compound, symmetry, method, result, measured
AuInTe₂, I4/mcm, PBE, computed E_gap 0.00 eV, -
demicheleite-(Cl) (BiSCl), Pnma, optB88-vdW, computed lowest direct band-gap energy E_dir 1.859 eV, band gap = 1.89 eV (experimental value quoted from Springer Materials)